First-principles data

In3Ga2Sb5 (space group R3m, no. 160), biaxial ε_∥ = -1%, (0001) plane
functional: MACE-MPA-0 (machine-learned potential)
atomic volume: 33.1 Å³ per atom

rock-salt BaSe (space group Fm-3m, no. 225)
functional: PET-MAD-S 1.6 (machine-learned potential)
atomic volume: 36.5 Å³ per atom
observed: volume 35.94 Å³/atom (diffraction)

SrNiSi2O6 (space group C2/c)
functional: PBE+U
atomic volume: 11.8 Å³ per atom

NiCoO2 (space group R-3m, no. 166)
functional: DFT (PBEsol)
atomic volume: 9.2 Å³ per atom

ZnO (space group P6_3/mmc, no. 194)
functional: PBE+D3(BJ)
atomic volume: 14.3 Å³ per atom
observed: ZnO (P63mc): volume 11.90 Å³/atom (298 K, diffraction)

ZrGeO4 (space group P-4m2, no. 115)
functional: MACE-MPA-0 (machine-learned potential)
atomic volume: 11.0 Å³ per atom
observed: ZrGeO4 (I41/a): volume 10.41 Å³/atom (diffraction)

Au2Pb (space group Fd-3m)
functional: revTPSS
atomic volume: 21.0 Å³ per atom
observed: volume 20.75 Å³/atom (diffraction)

4H-BaMnO3 (space group P6_3/mmc, no. 194), biaxial ε_∥ = +3%, (11-20) plane
functional: DFT (PBEsol)
remark: not the ground state
atomic volume: 13.1 Å³ per atom
observed: unstrained BaMnO3 (R-3m): volume 12.93 Å³/atom (diffraction)

Y2Ga2AlInN6 (space group P1, no. 1), biaxial ε_∥ = -0.8%, (001) plane
functional: DFT (PBE)
atomic volume: 13.9 Å³ per atom

Al3PAsSb (space group P3m1, no. 156), biaxial ε_∥ = -3%, (0001) plane
functional: DFT-LDA
atomic volume: 22.7 Å³ per atom

Zn5S4Se (space group I-4m2, no. 119)
functional: Stillinger-Weber (force field)
atomic volume: 20.4 Å³ per atom

TaReMo2P4 (space group Pmm2), +1% biaxial strain in the (001) plane
functional: PET-MAD-S 1.6 (machine-learned potential)
atomic volume: 14.8 Å³ per atom

Hf3S4Se2 (space group Cm, no. 8), biaxial ε_∥ = +0.5%, (010) plane
functional: PBE+D3(BJ)
atomic volume: 22.7 Å³ per atom

BaFe2PbO6 (space group P4/mmm), -0.8% biaxial strain in the (001) plane
functional: DFT (PBE)
atomic volume: 12.1 Å³ per atom

Pb2ZrSnO6 (space group R3m, no. 160)
functional: PW91
atomic volume: 14.8 Å³ per atom

CeLaCo2Si2 (space group P4mm), -1% biaxial strain in the (001) plane
functional: PET-OMat-S (machine-learned potential)
atomic volume: 19.1 Å³ per atom

GdCoNi4 (space group Cmmm), +1% uniaxial strain along [100]
functional: PET-OMat-S (machine-learned potential)
atomic volume: 13.8 Å³ per atom

NbWN2Br2 (space group P-6m2)
functional: PET-OMat-S (machine-learned potential)
atomic volume: 16.1 Å³ per atom

InVP2Br2 (space group P-6m2), +1% biaxial strain in the (0001) plane
functional: PBE+D3(BJ)
atomic volume: 23.2 Å³ per atom

B1 PbSe
functional: DFT (r2SCAN)
atomic volume: 29.4 Å³ per atom
observed: volume 28.45 Å³/atom (120 K, diffraction)

berlinite (AlPO4) (space group P3_121, no. 152)
functional: CHGNet 0.3.0+D3(BJ) (machine-learned potential)
atomic volume: 12.8 Å³ per atom
observed: volume 12.88 Å³/atom (298 K, diffraction)

In4PAs2Sb (space group R3m, no. 160), biaxial ε_∥ = +3%, (0001) plane
functional: r2SCAN+D4
atomic volume: 30.3 Å³ per atom

HfNbC2 (space group P4/mmm)
functional: RPBE
atomic volume: 12.1 Å³ per atom

HfZr2TiSe8 (space group P-4m2)
functional: MACE-MPA-0 (machine-learned potential)
atomic volume: 23.6 Å³ per atom

KLaAl2As2 (space group Pm)
functional: PET-OMAD-S (machine-learned potential)
atomic volume: 30.5 Å³ per atom

TiNbW2Co8 (space group P3m1, no. 156)
functional: PET-OMat-S (machine-learned potential)
atomic volume: 12.2 Å³ per atom

GeSi7 (space group R3, no. 146)
functional: GFN1-xTB (tight binding)
atomic volume: 20.5 Å³ per atom

Ta10Ge3Si3 (space group Fmm2, no. 42), uniaxially strained by +1% along [001]
functional: PET-OMat-S (machine-learned potential)
atomic volume: 16.5 Å³ per atom

PaIr3 (space group Pm-3m, no. 221)
functional: DFT (r2SCAN)
atomic volume: 16.8 Å³ per atom
observed: volume 16.57 Å³/atom (diffraction)

TiBi2AlO6 (space group R-3, no. 148), biaxial ε_∥ = -1.2%, (0001) plane
functional: DFT (PBEsol)
atomic volume: 11.3 Å³ per atom

beta-Ge3N4 (space group P63/m)
functional: PET-OMat-S (machine-learned potential)
atomic volume: 12.7 Å³ per atom

Ti3Cr3C2N4 (space group P3m1, no. 156)
functional: DFT-LDA
atomic volume: 8.6 Å³ per atom